Calculated properties

ordered In0.5Ga0.5S0.25Se0.75 in #156; optB88-vdW; volume: 28 Å³/atom
HfMoP2 in #44, -3.6% strain along [100], no Poisson relaxation; PBE; average nearest-neighbor distance: 2.478 Å; shortest Hf nearest-neighbour distance: 2.565 Å; maximum distance from Hf to its first-shell neighbors: 2.598 Å
AsNb2O10Ta in #6, at 16 GPa; r²SCAN; computed energy gap: 1.0 eV
HNaO in #57, -0.75% (010) biaxial strain; mBJ; me*: 0.59 m0
KLiNbO6Sb in #146; r²SCAN; volume: 12 Å³/atom
SnBiSbTe4, sheet, +3% biaxial strain in its plane; PBEsol; E(ε) − E(0): 12.28 meV per atom; mean in-plane 2D stress (positive = tensile): 2.675 N/m
Bi2STe2 in #160, at 1.5 GPa; PBE+D3(BJ); relative volume change: -3.285 %
BN4Sc3 in #6; PBEsol; directional harmonic mean hole mass ⟨1/mh*⟩⁻¹: 0.927 m0
Al2CoNi2Ti in #38, -0.8% [010] uniaxial strain; EAM (force field) (remark: doubtful: it relaxed to a cell whose proportions differ from the given one's by over 8%); volume: 14 Å³/atom
AsOTa in #14; MACE-MPA-0 (machine-learned potential); heat of formation: -1.3 eV per atom
AlBNSb in #156; r²SCAN; bulk elastic modulus: 122 GPa
cubic BaCl2; LDA; me*: 0.84 m0
NiAs-type TeZr; PET-OMat-S (machine-learned potential); volume: 24 Å³/atom; vs measured: volume = 22.49 Å³/atom (diffraction)
Fe2Ni in C2/m; PBEsol; average DOS within approximately ±0.2 eV of the Fermi level: 0.959 states/eV per atom; spin polarisation in the vicinity of the Fermi level: -9.14 %; largest atomic spin magnetic moment: 2.444 μB
GePd6Si2 in #174; SevenNet-0 (machine-learned potential) (remark: without LO-TO splitting); highest-frequency Γ mode without LO–TO splitting: 312 cm⁻¹
BaTiO3 in Amm2, -1% biaxial strain in the (001) plane; PBE; E(ε) − E(0): 2.832 meV per atom; mean biaxial stress (tension positive): -3.160 GPa
WMoSe2Te2 in P3m1; PBE+D3(BJ); volume: 22 Å³/atom
O3SrTi in #127; PBEsol; heat of formation: -3.2 eV per atom; vs measured: O3SrTi (Pm-3m): formation enthalpy = -398.9 kcal/mol
AuLi2Sn in #216, at 4.5 GPa; SCAN; average DOS within approximately ±0.2 eV of the Fermi level: 0.224 states/eV per atom; average vF: 11.40 10⁵ m/s
C3Si2Sn in #8; PET-OMat-S (machine-learned potential); bulk elastic modulus: 171 GPa
CHf5N4 in #12; PBE; volume: 12 Å³/atom
Ir5Sn7 in #107, -4.5% (001) biaxial strain; PBEsol; average DOS within approximately ±0.4 eV of the Fermi level: 0.324 states/eV per atom
ordered ZnS0.5Se0.5 in #115; PBEsol; heat of formation: -0.7 eV per atom
wurtzite InAs in P63mc, +3% biaxial strain in the (0001) plane; GFN1-xTB (tight binding) (remark: without LO-TO splitting); highest-frequency Γ mode without LO–TO splitting: 222 cm⁻¹; vs measured: InAs (P63mc): highest zone-centre phonon = 217.2 cm⁻¹ (nanostructure, 78 K, Raman scattering)
NiPdPt2 in #47, -1.2% [010] uniaxial strain; LDA (remark: doubtful); E(ε) − E(0): 0.742 meV per atom; stress along the uniaxial loading direction (positive for tension): -1.502 GPa
MnNa8O6 in #185; PBE+U; heat of formation: -1.6 eV per atom
CuNi4FeS8 in F-43m; PBEsol; average DOS within approximately ±0.4 eV of the Fermi level: 0.580 states/eV per atom
CNTaZr in #123; r²SCAN; volume: 12 Å³/atom
IrPt in R-3m, +1.5% biaxial strain in the (10-10) plane; MACE-MPA-0 (machine-learned potential); E(ε) − E(0): 9.898 meV per atom; mean biaxial stress (tension positive): 6.869 GPa
FeLiP in #129, +1.5% [001] uniaxial strain; PBEsol; volume: 13 Å³/atom
GeHf3Si3Ta in #6; PET-MAD-S 1.6 (machine-learned potential) (remark: doubtful: the cells may differ in a second way, such as a distortion that only some of them made, so their differences needn't come from the stated change); heat of formation: -0.7 eV per atom
N3Nb2Ti in #139; SevenNet-0 (machine-learned potential); second-order elastic constant C44: 75.36 GPa; ν_VRH: 0.338; longitudinal sound velocity vl (polycrystalline): 7.698 km s⁻¹; isotropic aggregate VS: 3.811 km s⁻¹; Debye temperature ΘD from the average sound velocity: 576.6 K